Computed values

| crystal | space group | case | theory | remark | result | measured |
|---|---|---|---|---|---|---|
| HfZrO2Se2 | Pmm2 | - | HSE06@PBE | - | calculated bandgap energy 1.8 eV | - |
| monoclinic Au7Al3 | C2/m | constrained to the Pd7Al3 lattice | DFT-HSE06 | - | calculated bandgap energy 0.0 eV | - |
| Rb2CuNiCl6 | P-3m1 | - | MACE-MPA-0 (machine-learned potential) | - | mean atomic volume 26 Å^3/atom | - |
| rock-salt CaO | - | - | PET-OMAD-S (machine-learned potential) | - | mean atomic volume 14 Å^3/atom | volume = 13.94 Å³/atom (298 K, diffraction) |
| tetragonal NiZnC4N4 | P4_2/mcm | at 9 GPa | DFT-HSE06 | - | calculated density 2.681 g/cc; mean nearest-neighbour (NN) spacing 1.290 Å; shortest Ni nearest-neighbour distance 1.798 Å; maximum first-shell bond length around nickel 1.798 Å; change in cell volume -22.86 % | - |
| Cu3Au-type Pt3Ge | - | - | SevenNet-l3i5 (machine-learned potential) | - | heat of formation -0.3 eV per atom | - |
| rhombohedral Sb2Se2Te | R-3m | uniaxial strain ∥ [0001]: +2% | HSE06+D3 | - | calculated bandgap energy 0.9 eV | - |
| orthorhombic GaAl2PAs2 | Imm2 | -3% biaxial strain parallel to (100), zero out-of-plane strain | DFT-PBEsol | without LO-TO splitting | highest Γ-point phonon frequency 464 1/cm | - |
| trigonal HfZrSnTe6 | P3m1 | - | DFT-HSE06 | - | calculated bandgap energy 0.0 eV | - |
| cinnabar-type HgSe | P3221 | +1.2% shear strain between [11-20] and [1-100] | rev-vdW-DF2 | doubtful: two programs disagree under rev-vdW-DF2 | calculated minimum direct band gap 0.637 eV | unstrained HgSe (F-43m): band gap = 0.0 eV (zero-gap material) |
| orthorhombic RuGa2 | Fddd | - | DFT-HSE06 | - | calculated bandgap energy 0.6 eV | optical gap = 0.85 eV (298 K) |
| Ba4CaO5 | I4/m | - | rigid-ion Morse (force field) | - | lowest optical-branch frequency at the BZ center (negative for an imaginary mode) -83.32 1/cm | - |